r2SCAN+D3(BJ) gives orthorhombic N (Cmcm) (at p = 3 GPa) a lattice constant a of 4.253 Å, a lattice parameter b of 5.409 Å, a c-axis length of 5.153 Å and a theoretical density of 1.570 g/cm³. Experimentally, N2 (solid, Pa-3) at ambient pressure has a density of 1.026 g/cm³ (solid, low temperature).
HSE06 gives trigonal B6NP4As (P3m1) (at p = 5 GPa) a lattice constant a of 3.100 Å, a c-axis length of 15.39 Å, a theoretical density of 3.600 g/cm³, a mean nearest-neighbour (NN) spacing of 1.858 Å, a minimum first-shell distance around N of 1.589 Å and a longest center-to-vertex distance in the N coordination polyhedron of 1.589 Å.
r2SCAN predicts that tetragonal Ti-Ni compound Ti5Ni3 (P4/mmm) has a lattice constant a of 2.976 Å, a c-axis length of 12.88 Å, a theoretical density of 6.047 g/cm³ and a mean nearest-neighbour (NN) spacing of 2.598 Å.
r2SCAN gives monoclinic In6PBi2Sb3 (Cm) (uniaxial strain ∥ [001]: +1%) a lattice constant a of 23.97 Å, a lattice parameter b of 4.590 Å, a c-axis length of 8.045 Å, a theoretical density of 5.995 g/cm³, a mean nearest-neighbour (NN) spacing of 2.765 Å and a minimum first-shell distance around Sb of 2.811 Å.
r2SCAN gives rhombohedral potassium iridium fluoride (KIrF6) (R-3m) a lattice constant a of 7.545 Å, a c-axis length of 7.242 Å, a theoretical density of 4.818 g/cm³ and a mean nearest-neighbour (NN) spacing of 2.015 Å.
PBEsol gives tetragonal Cr-Fe-Co compound Cr3FeCo4 (I4/mmm) (biaxially strained by +3% in the (001) plane) (remark: doubtful) a lattice constant a of 3.564 Å, a c-axis length of 13.55 Å, a theoretical density of 8.634 g/cm³, a mean nearest-neighbour (NN) spacing of 2.454 Å, a minimum first-shell distance around Cr of 2.454 Å and a longest center-to-vertex distance in the Cr coordination polyhedron of 2.520 Å.
r2SCAN+D3(BJ) predicts that orthorhombic C8H6Cl2N2 (Pca21) (remark: doubtful) has a lattice constant a of 13.71 Å. In the lab, it shows a = 13.934, b = 5.64, c = 10.359 Å (293 K, diffraction, on the paper's own axes).
r2SCAN+D3(BJ) predicts that trigonal NbW3Se7Te (P3m1) has a lattice constant a of 3.356 Å, a c-axis length of 26.39 Å, a theoretical density of 8.547 g/cm³, a mean nearest-neighbour (NN) spacing of 2.562 Å, a minimum first-shell distance around Nb of 2.557 Å and a longest center-to-vertex distance in the Nb coordination polyhedron of 2.769 Å.
r2SCAN gives rhombohedral Ni-Ag compound NiAg6 (R-3m) a lattice constant a of 4.527 Å, a c-axis length of 19.41 Å, a theoretical density of 10.21 g/cm³ and a mean nearest-neighbour (NN) spacing of 2.706 Å.
r2SCAN predicts that tetragonal Cu2SiSe4 (I-42m) (biaxially strained by +1.6% in the (110) plane) has a lattice constant a of 5.434 Å, a c-axis length of 10.62 Å, a theoretical density of 4.992 g/cm³, a mean nearest-neighbour (NN) spacing of 2.317 Å, a minimum first-shell distance around Si of 2.289 Å and a longest center-to-vertex distance in the Si coordination polyhedron of 2.300 Å.
r2SCAN+D3(BJ) gives 3R-NbS2 a lattice constant a of 3.329 Å, a c-axis length of 18.14 Å, a theoretical density of 4.492 g/cm³, a mean nearest-neighbour (NN) spacing of 2.470 Å, a minimum first-shell distance around Nb of 2.468 Å and a longest center-to-vertex distance in the Nb coordination polyhedron of 2.472 Å. In the lab, it shows a = 3.335, c = 17.86 Å (rhombohedral layered (3R type), ceramic, powder XRD) and a density of 4.4 g/cm³ (rhombohedral, 298 K).
r2SCAN gives tetragonal strontium scandium oxide (Sr3Sc2O7) (I4/mmm) (biaxially strained by +1.5% in the (001) plane) a lattice constant a of 4.162 Å, a c-axis length of 20.63 Å, a theoretical density of 4.318 g/cm³, a mean nearest-neighbour (NN) spacing of 2.200 Å, a minimum first-shell distance around O of 2.059 Å and a longest center-to-vertex distance in the O coordination polyhedron of 2.082 Å.
r2SCAN gives tetragonal Mn-Ru-Ga compound Mn2RuGa (P4/mmm) a lattice constant a of 3.694 Å, a c-axis length of 4.030 Å, a theoretical density of 8.478 g/cm³, a mean nearest-neighbour (NN) spacing of 2.612 Å, a minimum first-shell distance around Ga of 2.612 Å and a longest center-to-vertex distance in the Ga coordination polyhedron of 2.733 Å.
r2SCAN predicts that monoclinic Ba2Ag2Zn4GaPb (C2) (uniaxial strain ∥ [010]: -0.8%) has a lattice constant a of 6.764 Å, a lattice parameter b of 10.46 Å, a c-axis length of 6.766 Å, a theoretical density of 7.141 g/cm³, a mean nearest-neighbour (NN) spacing of 2.802 Å and a minimum first-shell distance around Ga of 2.511 Å.
r2SCAN predicts that orthorhombic BaCaAl4Se4Te4 (C222) (uniaxial strain ∥ [010]: +0.75%) has a lattice constant a of 6.505 Å, a lattice parameter b of 11.75 Å, a c-axis length of 11.45 Å, a theoretical density of 4.222 g/cm³, a mean nearest-neighbour (NN) spacing of 2.602 Å and a minimum first-shell distance around Al of 2.385 Å.
HSE06 gives Rb3SbF6 (R3) (+2% biaxial strain in the (0001) plane) a lattice constant a of 7.005 Å, a c-axis length of 15.48 Å, a theoretical density of 3.728 g/cm³, a mean nearest-neighbour (NN) spacing of 2.362 Å, a minimum first-shell distance around F of 2.053 Å and a longest center-to-vertex distance in the F coordination polyhedron of 2.338 Å.
r2SCAN predicts that TiNbCo5Pt (Pmm2) has a lattice constant a of 3.607 Å, a lattice parameter b of 3.660 Å, a c-axis length of 7.312 Å, a theoretical density of 10.85 g/cm³ and a mean nearest-neighbour (NN) spacing of 2.523 Å.
HSE06 predicts that orthorhombic YTaN2O (Pmc21) has a lattice constant a of 3.654 Å, a lattice parameter b of 6.139 Å, a c-axis length of 5.774 Å, a theoretical density of 8.048 g/cm³, a mean nearest-neighbour (NN) spacing of 2.023 Å and a minimum first-shell distance around N of 1.898 Å.
r2SCAN predicts that monoclinic Ag-Cu-Al compound Ag4CuAl3 (P2/m) has a lattice constant a of 4.859 Å, a lattice parameter b of 2.874 Å, a c-axis length of 9.020 Å, a theoretical density of 7.593 g/cm³, a mean nearest-neighbour (NN) spacing of 2.743 Å and an angle between the a and c axes of the conventional cell of 90.77 deg.
HSE06 predicts that tetragonal rubidium iron fluoride (Rb2FeF5) (P4/mmm) (uniaxial strain ∥ [001]: -3%) has a lattice constant a of 6.366 Å, a c-axis length of 3.847 Å, a theoretical density of 3.427 g/cm³, a mean nearest-neighbour (NN) spacing of 2.187 Å, a minimum first-shell distance around F of 1.923 Å and a longest center-to-vertex distance in the F coordination polyhedron of 1.923 Å.
PBEsol gives cubic Co-Pd compound CoPd7 (Fm-3m) a lattice constant a of 7.684 Å, a theoretical density of 11.77 g/cm³ and a mean nearest-neighbour (NN) spacing of 2.717 Å.
r2SCAN predicts that orthorhombic Al8SiCN4S2 (Amm2) (uniaxial strain ∥ [100]: -3%) has a lattice constant a of 6.625 Å, a lattice parameter b of 6.784 Å, a c-axis length of 9.686 Å, a theoretical density of 2.870 g/cm³, a mean nearest-neighbour (NN) spacing of 2.002 Å and a minimum first-shell distance around Si of 2.270 Å.
r2SCAN gives rhombohedral Hf-Ru-Zn compound Hf3Ru4Zn (R-3m) (biaxially strained by +3% in the (0001) plane) a lattice constant a of 4.638 Å, a c-axis length of 21.30 Å, a theoretical density of 12.62 g/cm³, a mean nearest-neighbour (NN) spacing of 2.623 Å, a minimum first-shell distance around Ru of 2.604 Å and a longest center-to-vertex distance in the Ru coordination polyhedron of 3.222 Å.
r2SCAN gives orthorhombic BeCu2SiSe4 (Fmm2) a lattice constant a of 7.511 Å, a lattice parameter b of 7.514 Å, a c-axis length of 11.18 Å, a theoretical density of 5.052 g/cm³ and a mean nearest-neighbour (NN) spacing of 2.312 Å.
HSE06 predicts that rhombohedral CsBrF6 (R-3m) (uniaxial strain ∥ [0001]: +1.5%) has a lattice constant a of 5.834 Å, a c-axis length of 16.29 Å, a theoretical density of 3.391 g/cm³, a mean nearest-neighbour (NN) spacing of 2.049 Å, a minimum first-shell distance around Cs of 3.346 Å and a longest center-to-vertex distance in the Cs coordination polyhedron of 3.346 Å.
r2SCAN predicts that hexagonal ruthenium boride (Ru2B3) (P63/mmc) (biaxially strained by +2% in the (11-20) plane) has a lattice constant a of 2.944 Å, a c-axis length of 13.03 Å, a theoretical density of 8.099 g/cm³, a mean nearest-neighbour (NN) spacing of 2.066 Å, a minimum first-shell distance around Ru of 2.201 Å and a longest center-to-vertex distance in the Ru coordination polyhedron of 2.230 Å. As measured, unstrained Ru2B3 (W2B5 type, P63/mmc) has a = 2.904, c = 12.812 Å (arc-melted, X-ray powder diffraction). As measured, unstrained Ru2B3 (hexagonal, P63/mmc) has a density of 8.32 g/cm³ (theoretical density).
HSE06 predicts that BaBiBS4 (C2/m) has a lattice constant a of 15.28 Å, a lattice parameter b of 6.242 Å, a c-axis length of 7.711 Å, a theoretical density of 4.468 g/cm³, a mean nearest-neighbour (NN) spacing of 2.198 Å and an angle between the a and c axes of the conventional cell of 101.1 deg. Experimentally, it has a = 14.989, b = 6.246, c = 7.559 Å (single crystal, 293 K, single-crystal diffraction, on the paper's own axes).
r2SCAN predicts that monoclinic H4FeO2Cl2 (C2/m) (uniaxial strain ∥ [001]: -1.5%) has a lattice constant a of 7.211 Å, a lattice parameter b of 8.660 Å, a c-axis length of 3.532 Å, a theoretical density of 2.469 g/cm³, a mean nearest-neighbour (NN) spacing of 1.377 Å and a minimum first-shell distance around Fe of 2.076 Å. Experimentally, H4FeO2Cl2 (C2/m) has a = 7.352, b = 8.561, c = 3.637 Å (298 K, X-ray powder diffraction, on the paper's own axes). Experimentally, unstrained H4FeO2Cl2 (C2/m) has a density of 2.358 g/cm³.
r2SCAN gives triclinic GaAlSTeSe (P1) (biaxially strained by -1.5% in the (100) plane) a lattice constant a of 6.910 Å, a lattice parameter b of 7.904 Å, a c-axis length of 10.35 Å, a theoretical density of 4.258 g/cm³, a mean nearest-neighbour (NN) spacing of 2.332 Å and a minimum first-shell distance around Ga of 2.204 Å.
r2SCAN+D3(BJ) predicts that HfZr2TaSe8 (P2/m) (+0.8% uniaxial strain along [100]) has a lattice constant a of 6.457 Å, a lattice parameter b of 3.684 Å, a c-axis length of 12.37 Å, a theoretical density of 6.621 g/cm³, a mean nearest-neighbour (NN) spacing of 2.642 Å and a minimum first-shell distance around Se of 2.611 Å.
r2SCAN+D3(BJ) predicts that trigonal In3Ga5Se5S3 (P3m1) (biaxially strained by -0.75% in the (0001) plane) has a lattice constant a of 3.762 Å, a c-axis length of 32.46 Å, a theoretical density of 4.943 g/cm³, a mean nearest-neighbour (NN) spacing of 2.470 Å, a minimum first-shell distance around In of 2.497 Å and a longest center-to-vertex distance in the In coordination polyhedron of 2.785 Å.
r2SCAN predicts that FeB-type MnB (Pnma) (biaxially strained by +0.75% in the (010) plane) has a lattice constant a of 5.529 Å, a lattice parameter b of 2.944 Å, a c-axis length of 4.140 Å, a theoretical density of 6.481 g/cm³, a mean nearest-neighbour (NN) spacing of 1.979 Å and a minimum first-shell distance around B of 1.797 Å. Experimentally, MnB (Pnma) has a = 5.56, b = 2.977, c = 4.145 Å (diffraction, on the paper's own axes). Experimentally, unstrained MnB (Pnma) has a density of 6.2 g/cm³ (288 K).